compound & space group & system & theory & result & experimental value \\
\hline
Rb$_4$Si$_2$GeCS$_2$ & Cm & uniaxial strain ∥ [100]: +2.4% & GGA-PBE & cell parameter a 14.78 Å; lattice parameter b 5.965 Å; length of lattice vector c 7.400 Å; density ρ 3.079 g/cc; nearest-neighbor distance averaged over all atoms 2.577 Å; shortest Si–neighbor distance in the first coordination shell 1.816 Å & - \\
Pd$_2$GeSi & P2$_1$/m & +1.2% (001) biaxial strain & GGA-PBEsol & cell parameter a 5.734 Å; lattice parameter b 3.515 Å; length of lattice vector c 6.098 Å; density ρ 8.471 g/cc; nearest-neighbor distance averaged over all atoms 2.458 Å; shortest Pd–neighbor distance in the first coordination shell 2.431 Å & - \\
1T-PtSe2 & P-3m1 & +0.5% biaxial strain in the (0001) plane & PBE+D3(BJ) & cell parameter a 3.792 Å; length of lattice vector c 4.771 Å; density ρ 9.864 g/cc; nearest-neighbor distance averaged over all atoms 2.531 Å; shortest Se–neighbor distance in the first coordination shell 2.531 Å; distance from Se to its farthest first-shell neighbor 2.531 Å & unstrained PtSe2 (CdI2 type, P-3m1): a = 3.732, c = 5.072 Å; unstrained PtSe2 (P-3m1): density = 9.53 g/cm³ \\
ScTeCl & - & sheet, +2.4% uniaxial strain in its plane, at right angles to a shortest lattice vector & LDA & cell parameter a 4.271 Å; lattice parameter b 6.074 Å; nearest-neighbor distance averaged over all atoms 2.414 Å; distance between the outermost atomic planes 5.605 Å; shortest Te–neighbor distance in the first coordination shell 2.775 Å; distance from Te to its farthest first-shell neighbor 2.786 Å & - \\
neodymium gallium scandium oxide (Nd$_2$GaScO$_6$) & P4/mmm & under 10 GPa & LDA & cell parameter a 3.840 Å; length of lattice vector c 7.572 Å; density ρ 7.423 g/cc; nearest-neighbor distance averaged over all atoms 2.040 Å; average of the 12 shortest interatomic distances from the Nd site 2.703 Å & - \\
magnesium cadmium zinc oxide (Mg$_2$CdZn$_2$O$_5$) & R3m & uniaxial strain ∥ [11$\bar{2}$0]: +1% & GGA-PBE & cell parameter a 3.319 Å; length of lattice vector c 41.18 Å; density ρ 4.680 g/cc; nearest-neighbor distance averaged over all atoms 2.009 Å; shortest Cd–neighbor distance in the first coordination shell 2.177 Å; distance from Cd to its farthest first-shell neighbor 2.235 Å & - \\
VAsCl & Amm2 & -1.6% uniaxial strain along [001] & PBE+D3(BJ) & cell parameter a 13.27 Å; lattice parameter b 3.136 Å; length of lattice vector c 5.066 Å; density ρ 5.083 g/cc; nearest-neighbor distance averaged over all atoms 2.468 Å; shortest Cl–neighbor distance in the first coordination shell 2.365 Å & - \\
KAlMo$_2$O$_8$ (potassium aluminium molybdate) & P$\bar{3}$m1 & under 4.5 GPa & GGA-PBEsol & cell parameter a 5.479 Å; length of lattice vector c 6.583 Å; density ρ 3.745 g/cc; nearest-neighbor distance averaged over all atoms 1.836 Å; shortest Mo–neighbor distance in the first coordination shell 1.731 Å; distance from Mo to its farthest first-shell neighbor 1.767 Å & KAlMo2O8 (P-3m1) at ambient pressure: a = 5.545, c = 7.07 Å (X-ray diffraction), density = 3.4 g/cm³ (X-ray density) \\
wurtzite gallium monophosphide & - & +3% (0001) biaxial strain & GGA-PBE & cell parameter a 3.996 Å; length of lattice vector c 6.333 Å; density ρ 3.817 g/cc; nearest-neighbor distance averaged over all atoms 2.399 Å; shortest Ga–neighbor distance in the first coordination shell 2.399 Å; distance from Ga to its farthest first-shell neighbor 2.432 Å & GaP (P63mc): a = 3.839, c = 6.34 Å (nanostructure, powder X-ray diffraction); unstrained GaP (cubic -43m, F-43m): density = 4130 kg/m³ \\
PdCo$_2$GeSi$_2$ & P4mm & under 4 GPa & GGA-PBEsol & cell parameter a 3.124 Å; length of lattice vector c 15.02 Å; density ρ 8.002 g/cc; nearest-neighbor distance averaged over all atoms 2.335 Å; average of the 10 shortest interatomic distances from the Co site 2.525 Å & - \\
Co-Fe-Pt-Ni compound CoFePt$_2$Ni$_4$ & Pmmm & - & LDA & cell parameter a 3.580 Å; lattice parameter b 3.587 Å; length of lattice vector c 7.151 Å; density ρ 13.38 g/cc; nearest-neighbor distance averaged over all atoms 2.528 Å & - \\
TaMoSe$_3$Te & - & atomically thin sheet & r²SCAN & cell parameter a 3.464 Å; lattice parameter b 6.009 Å; nearest-neighbor distance averaged over all atoms 2.586 Å; distance between the outermost atomic planes 3.524 Å; shortest Se–neighbor distance in the first coordination shell 2.542 Å; distance from Se to its farthest first-shell neighbor 2.595 Å & - \\
SrMgOS & R3m & under 4 GPa & GGA-PBE & cell parameter a 3.645 Å; length of lattice vector c 17.85 Å; density ρ 3.880 g/cc; nearest-neighbor distance averaged over all atoms 2.477 Å; shortest Sr–neighbor distance in the first coordination shell 2.489 Å; distance from Sr to its farthest first-shell neighbor 2.489 Å & - \\
tantalum niobium phosphide (TaNb$_5$P$_6$) & Imm2 & - & GGA-PBE & cell parameter a 3.341 Å; lattice parameter b 10.04 Å; length of lattice vector c 11.42 Å; density ρ 7.209 g/cc; nearest-neighbor distance averaged over all atoms 2.539 Å; shortest Ta–neighbor distance in the first coordination shell 2.539 Å & - \\
Cu-Ni-Sn-Bi compound CuNi$_3$Sn$_2$Bi & Cm & uniaxial strain ∥ [001]: +2% & GGA-PBEsol & cell parameter a 11.80 Å; lattice parameter b 3.966 Å; length of lattice vector c 5.329 Å; density ρ 9.649 g/cc; nearest-neighbor distance averaged over all atoms 2.531 Å; shortest Bi–neighbor distance in the first coordination shell 2.571 Å & - \\
Ag-In-Bi compound AgInBi$_2$ & Immm & -1% (001) biaxial strain & GGA-PBE & cell parameter a 3.505 Å; lattice parameter b 4.631 Å; length of lattice vector c 14.07 Å; density ρ 9.317 g/cc; nearest-neighbor distance averaged over all atoms 3.004 Å; shortest Bi–neighbor distance in the first coordination shell 3.105 Å & - \\
zinc hafnium tin oxide (Zn$_2$HfSnO$_6$) & R3 & - & GGA-PBE & cell parameter a 5.340 Å; length of lattice vector c 14.41 Å; density ρ 7.335 g/cc; nearest-neighbor distance averaged over all atoms 2.005 Å & - \\
tin tungsten oxide (SnWO$_5$) & I4mm & under 6 GPa & GGA-PBE & cell parameter a 5.314 Å; length of lattice vector c 8.965 Å; density ρ 5.019 g/cc; nearest-neighbor distance averaged over all atoms 1.851 Å; shortest W–neighbor distance in the first coordination shell 1.779 Å; distance from W to its farthest first-shell neighbor 1.858 Å & - \\
hafnium titanium boride (Hf$_3$TiB$_4$) & Cmmm & under 3 GPa & GGA-PBEsol & cell parameter a 6.641 Å; lattice parameter b 9.404 Å; length of lattice vector c 3.334 Å; density ρ 9.993 g/cc; nearest-neighbor distance averaged over all atoms 2.319 Å; shortest Hf–neighbor distance in the first coordination shell 2.353 Å & - \\
silver gold oxide (AgAu$_3$O$_8$) & Amm2 & - & rev-vdW-DF2 & cell parameter a 10.63 Å; lattice parameter b 3.091 Å; length of lattice vector c 9.699 Å; density ρ 8.618 g/cc; nearest-neighbor distance averaged over all atoms 2.003 Å & - \\
Tb-Cr-Ru compound Tb$_2$Cr$_3$Ru & Ama2 & - & GGA-PBE & cell parameter a 9.091 Å; lattice parameter b 9.311 Å; length of lattice vector c 5.045 Å & - \\
SrMgTa2N4 & I-4m2 & - & GGA-PBE & cell parameter a 4.580 Å; length of lattice vector c 9.246 Å; density ρ 9.075 g/cc; nearest-neighbor distance averaged over all atoms 2.183 Å & - \\
Ge$_2$SiC & Cm & - & r²SCAN & cell parameter a 14.90 Å; lattice parameter b 3.153 Å; length of lattice vector c 6.080 Å; density ρ 4.399 g/cc; nearest-neighbor distance averaged over all atoms 2.026 Å; β angle of the conventional unit cell 101.5 degrees & - \\
B-ditantalum pentoxide & - & +0.75% (010) biaxial strain & r²SCAN & cell parameter a 12.95 Å; lattice parameter b 4.842 Å; length of lattice vector c 5.579 Å; density ρ 8.639 g/cc; nearest-neighbor distance averaged over all atoms 1.898 Å; shortest O–neighbor distance in the first coordination shell 1.845 Å & Ta2O5 (C2/c): a = 12.785, b = 4.854, c = 5.528 Å (X-ray powder diffraction, on the paper's own axes); unstrained Ta2O5 (rhombic): density = 8.2 g/cm³ \\